Compound; Symmetry; System; Functional; Result; experimental value
LaBiIn₂O₆; P3̄m1; under biaxial strain of -0.8% in the (0001) plane; PET-OMat-S (machine-learned potential); volume 16 Å³/atom; -
AgLi3; P63/mmc; -; DFT (PBEsol); "density 3.267 g/cm³; mean distance to the nearest neighbour 2.772 Å; lattice constant a 5.712 Å; lattice constant c 4.631 Å; mean distance from the Li site to its 12 nearest neighbours 2.855 Å"; -
Sn₂GeSi₃N₈; Pm; under biaxial strain of -0.5% in the (001) plane; DFT (PBEsol); "lattice constant a 7.993 Å; lattice constant b 3.069 Å; lattice constant c 8.118 Å; density 4.794 g/cm³; mean distance to the nearest neighbour 1.789 Å; shortest distance from Si to its first shell of neighbours 1.724 Å"; -
barium manganese arsenide (BaMn₂As₂); I4/mmm; AFM stacking of FM (001) layers; AM05; "density of states within about 0.4 eV of the Fermi level 0.779 states/eV per atom; largest spin moment on one atom 2.049 μB"; BaMn2As2 (tetragonal ThCr2Si2-type, I4/mmm): ordered moment = 3.88 μB (for Mn, 10 K, neutron powder diffraction)
PbZn₂PSb; P4mm; P = 1 GPa; DFT (PBE); density of states within about 0.2 eV of the Fermi level 0.386 states/eV per atom; -
Mn₆IrFeN₂; Fm3̄m; -; SevenNet-l3i5 (machine-learned potential); volume 11 Å³/atom; -
HfZrGe2O8; I-4; -1.5% biaxial strain in the (001) plane; DFT (PBE); "lattice constant a 4.838 Å; lattice constant c 10.79 Å; density 7.140 g/cm³; mean distance to the nearest neighbour 1.848 Å; shortest distance from O to its first shell of neighbours 1.793 Å; longest distance from O to its first shell of neighbours 1.795 Å"; -
tin tetrachloride (SnCl₄); P2/c; -; PBE0; calculated smallest direct gap 4.395 eV; -